Computed values

Task: estimate the DFT (LDA) result for RbBS3 in P21/c.
Answer: volume 21.6 Å³ per atom
As measured, it has a volume of 23.33 Å³/atom (diffraction).

Q: What does PET-OMat-S (machine-learned potential) give for a (001)-oriented surface of monoclinic FeGe2Mo in P2_1, monoclinic (9.8 Å film)?
A: The surface energy is 1.81 J/m².